Computed values

crystal, symmetry, system, functional, cell volume per atom [Å³/atom], experiment
BaMgAu₂, No. 166, -, LDA, 25.3, -
Sb2S3, P-3m1, -, r²SCAN+D3(BJ), 24.5, Sb2S3 (Pnma): volume 24.36 Å³/atom (diffraction)
Na₂SnZrS₄, No. 10, -, BEEF-vdW, 22.5, -
SnSi₅C₆, No. 156, (0001) plane strained biaxially by -0.8%, r2SCAN, 11.1, -
Mg₂LaYPd₂Si₄, No. 21, -, HISS, 18.5, -
TiSn₂Se₆, No. 12, (001) plane strained biaxially by -2%, rVV10, 25.2, -
Ba₂ZrNbO₆, No. 225, pressure: 4 GPa, r²SCAN+SOC, 14.0, -
CsNaH₂I₄, No. 97, -, PET-MAD-S 1.6 (machine-learned potential), 36.7, -
YSc₂Ga₃N₆, No. 164, -, r2SCAN, 10.9, -
Sn₃Ge₈Pb, No. 156, -, r2SCAN, 27.3, -
Ga₅As₄Bi, No. 44, -, MS-B86bl, 24.9, -
Sc₂InP, No. 12, -, SOGGA11, 23.1, -
Na2AcLuSe4, P2/m, -, r2SCAN, 27.7, -
Mg₂SiO₄, No. 36, -, rigid-ion Morse (force field), 9.1, Mg2SiO4 (Pnma): volume 10.37 Å³/atom (diffraction)
zinc-blende ZnSe, -, -, PBEsol, 22.3, volume 22.76 Å³/atom (diffraction)
YZr₂N₃, No. 139, (001) plane strained biaxially by -0.5%, r²SCAN+SOC, 12.7, -